DFT results

## Fe4CaSb12 skutterudite
BLYP results
Fe spin magnetic moment m_s: 0.96 μB

## Fe2LuO4 in R-3m, rhombohedral
revPBE+D3 results
remark: D3 may have made this false
Fe spin magnetic moment m_s: 3.37 μB

## calcite-type iron(III) borate
r²SCAN0 results
Fe spin magnetic moment m_s: 4.17 μB
experimental value: ordered moment = 4.7 μB (for Fe, 77 K)

## GaMnFe2 in Fm-3m, cubic
optB88-vdW results
Fe spin magnetic moment m_s: 0.04 μB
Mn spin magnetic moment m_s: 2.27 μB

## FeOCl in Pmmn
optB86b-vdW results
Fe spin magnetic moment m_s: 3.37 μB

## ferrous chromite (FeCr2O4) in Fd-3m, cubic
r²SCAN0 results
Fe spin magnetic moment m_s: 3.37 μB
Cr spin magnetic moment m_s: 2.48 μB

## Fe2VSn in Fm-3m
PBE+D3 results
Fe spin magnetic moment m_s: 1.32 μB
V spin magnetic moment m_s: 0.00 μB

## orthorhombic lanthanum iron oxide in Pnma, orthorhombic
PBE+U results
Fe spin magnetic moment m_s: 3.83 μB
experimental value: ordered moment = 4.6 μB (for Fe)

## ilmenite FeTiO3 in R-3
vdW-DF-cx results
Fe spin magnetic moment m_s: 3.35 μB
experimental value: ordered moment = 4 μB (ilmenite, for Fe)

## cementite (triiron carbide) in Pnma, orthorhombic
optB86b-vdW results
Fe spin magnetic moment m_s: 1.82 μB

## cubanite (Fe2CuS3) in Pnma, orthorhombic
revPBE+D3 results
remark: D3 may have made this false; it relaxed far from the starting structure
Fe spin magnetic moment m_s: 1.89 μB
experimental value: ordered moment = 3.2 μB (orthorhombic cubanite, single crystal, for Fe, neutron diffraction)

## marcasite-type FeSe2 in Pnnm
AM05 results
Fe spin magnetic moment m_s: 0.00 μB